Simulation summary

Sr$_2$Ag$_4$Zn$_3$In (P$\bar{4}$m2); DFT-r2SCAN; lattice parameter a 4.437 Å; cell length c 11.43 Å
In$_3$PAs$_2$ (Imm2); DFT-r2SCAN; lattice parameter a 4.271 Å; unit cell dimension b 12.81 Å; cell length c 6.038 Å; density ρ 5.278 g cm⁻³; average distance from each atom to its closest neighbor 2.589 Å; minimum interatomic distance 2.561 Å
Mg$_2$Al$_3$B$_{10}$ (P6/mmm); DFT-r2SCAN; lattice parameter a 3.022 Å; cell length c 16.67 Å
θ-Al$_2$Cu (I4/mcm), $\mathrm{Mn_{Cu}}$, Mn doping level: 6.25%; DFT-r2SCAN; lattice parameter a 6.026 Å; cell length c 4.780 Å; mean dopant-site bond length (CN = 10) 2.540 Å; per-atom volume change ΔV/V$_0$ 0.479 %
TiMo$_3$N$_4$ (P6$_3$/mmc), $\mathrm{S_{N}}$ (next to 6 Mo), 1 in every 16 substituted; DFT-r2SCAN; lattice parameter a 5.798 Å; cell length c 5.633 Å; mean dopant-site bond length (CN = 6) 2.369 Å; per-atom volume change ΔV/V$_0$ 3.788 %
ZrIrCoZn (F$\bar{4}$3m); DFT-r2SCAN (remark: doubtful: a missing or small moment may come from starting with too little spin, or none); lattice parameter a 6.173 Å
CaLa$_2$Se$_4$ (P2/m); DFT-r2SCAN; lattice parameter a 7.211 Å; unit cell dimension b 4.373 Å; cell length c 7.485 Å
GdNbO4 (C2/c), Re substituting for Nb, 1 in 4; DFT-PBEsol; lattice parameter a 6.983 Å; unit cell dimension b 11.01 Å; cell length c 5.062 Å; mean dopant-site bond length (CN = 4) 1.888 Å; per-atom volume change ΔV/V$_0$ -0.558 %
RuSn2 (I4/mcm), Pt substituting for Sn, 1 in 16; DFT-r2SCAN; lattice parameter a 6.335 Å; cell length c 5.780 Å; mean dopant-site bond length (CN = 15) 3.182 Å; per-atom volume change ΔV/V$_0$ -1.276 %
CaY$_2$Se$_4$ (P2/m), $\mathrm{I_{Se}}$ (5-fold site), 1 in every 16 substituted; DFT-r2SCAN; lattice parameter a 7.060 Å; unit cell dimension b 4.146 Å; cell length c 7.187 Å; mean dopant-site bond length (CN = 5) 3.189 Å; per-atom volume change ΔV/V$_0$ 1.042 %
Ti$_8$CN$_4$ (R$\bar{3}$m), $\mathrm{Nb_{Ti}}$ (3-fold site), 1 in every 16 substituted; DFT-PBEsol; lattice parameter a 5.960 Å; cell length c 14.55 Å; mean dopant-site bond length (CN = 3) 2.147 Å; per-atom volume change ΔV/V$_0$ 0.493 %
Nb6MnAl (Pm-3), Co substituting for Mn, 1 in 4; DFT-r2SCAN; lattice parameter a 5.119 Å; mean dopant-site bond length (CN = 12) 2.852 Å; per-atom volume change ΔV/V$_0$ -0.043 %
Ru4Rh (P-3m1), Pt substituting for Ru (site 1 of 4), 4.17% Pt; DFT-r2SCAN; lattice parameter a 2.707 Å; cell length c 21.43 Å; mean dopant-site bond length (CN = 12) 2.693 Å; per-atom volume change ΔV/V$_0$ 0.429 %
TaMo3S7Se (P3m1), As substituting for S (site 3 of 7), 1 in 28; r2SCAN+D3(BJ); lattice parameter a 3.224 Å; cell length c 24.86 Å; mean dopant-site bond length (CN = 3) 2.602 Å; per-atom volume change ΔV/V$_0$ 0.332 %
Ba2SrCaSe4 (P2/m); DFT-HSE06; lattice parameter a 7.801 Å; unit cell dimension b 4.505 Å; cell length c 7.819 Å
Nb$_3$Mo$_3$AgAl (R3), $\mathrm{Re_{Mo}}$, Re doping level: 16.7%; DFT-r2SCAN; lattice parameter a 7.204 Å; cell length c 8.775 Å; mean dopant-site bond length (CN = 14) 2.940 Å; per-atom volume change ΔV/V$_0$ -0.716 %
V2O5 (Fdd2); DFT-r2SCAN; lattice parameter a 10.14 Å; unit cell dimension b 19.97 Å; cell length c 5.527 Å
Pd$_2$NiAu$_3$Sn$_6$ (C2/m); DFT-r2SCAN; lattice parameter a 21.61 Å; unit cell dimension b 4.144 Å; cell length c 5.550 Å; density ρ 10.52 g cm⁻³; average distance from each atom to its closest neighbor 2.697 Å; β (conventional cell) 90.12 deg
geikielite (magnesium titanium trioxide), $\mathrm{Pd_{Ti}}$, 1 in every 8 substituted; DFT-HSE06; lattice parameter a 5.049 Å; cell length c 13.88 Å; mean dopant-site bond length (CN = 6) 1.993 Å; per-atom volume change ΔV/V$_0$ 0.288 %
TaRu$_2$In (P4/mmm); DFT-r2SCAN; lattice parameter a 3.182 Å; cell length c 6.354 Å; density ρ 12.85 g cm⁻³; average distance from each atom to its closest neighbor 2.725 Å; minimum interatomic distance 2.695 Å
strontium carbonate (SrCO$_3$) (Ama2); DFT-r2SCAN; lattice parameter a 8.934 Å; unit cell dimension b 6.679 Å; cell length c 4.701 Å
LiBr, (11-20) film, about 8 Å thick; DFT-PBEsol; lattice parameter a 6.642 Å; unit cell dimension b 7.210 Å; average distance from each atom to its closest neighbor 2.453 Å; thickness d from the bottommost to the topmost atom 6.356 Å
WCr$_4$Al (F$\bar{4}$3m), $\mathrm{Mn_{Cr}}$, 1 in every 16 substituted; DFT-r2SCAN; lattice parameter a 6.713 Å; mean dopant-site bond length (CN = 6) 2.371 Å; per-atom volume change ΔV/V$_0$ -0.336 %
Nb$_2$CuSn (P4/mmm); DFT-r2SCAN; lattice parameter a 3.957 Å; cell length c 4.384 Å
CaNi$_5$In (C2/m), $\mathrm{Au_{Ni}}$ (6-fold site), 1 in every 30 substituted; DFT-r2SCAN; lattice parameter a 8.403 Å; unit cell dimension b 4.855 Å; cell length c 10.25 Å; mean dopant-site bond length (CN = 6) 2.537 Å; per-atom volume change ΔV/V$_0$ 1.432 %
Ag$_2$CuPSe$_4$ (I$\bar{4}$); DFT-r2SCAN; lattice parameter a 5.937 Å; cell length c 10.59 Å
CoVO$_4$ (C2/m); DFT-HSE06; lattice parameter a 11.55 Å; unit cell dimension b 3.655 Å; cell length c 6.274 Å; density ρ 4.579 g cm⁻³; average distance from each atom to its closest neighbor 1.748 Å; β (conventional cell) 107.9 deg
LaTaO4 (Cmc21), Rh substituting for Ta, 25% Rh; DFT-HSE06; lattice parameter a 3.913 Å; unit cell dimension b 14.73 Å; cell length c 5.597 Å; mean dopant-site bond length (CN = 6) 1.948 Å; per-atom volume change ΔV/V$_0$ -1.904 %
La$_2$CoPt$_3$Ge$_4$ (C222); DFT-PBEsol; lattice parameter a 6.063 Å; unit cell dimension b 6.082 Å; cell length c 10.05 Å
Tl$_2$ZnSiTe$_4$ (I$\bar{4}$2m); DFT-HSE06; lattice parameter a 8.567 Å; cell length c 6.844 Å; density ρ 6.695 g cm⁻³; average distance from each atom to its closest neighbor 2.774 Å; minimum interatomic distance 2.531 Å
HfNb2WN2 (P4mm); DFT-r2SCAN; lattice parameter a 3.119 Å; cell length c 8.224 Å
Tl$_2$Au$_4$S$_3$ (Pmmn); DFT-HSE06; lattice parameter a 7.615 Å; unit cell dimension b 12.56 Å; cell length c 4.849 Å [expt.: a = 7.507, b = 11.918, c = 4.688 Å (diffraction, on the paper's own axes)]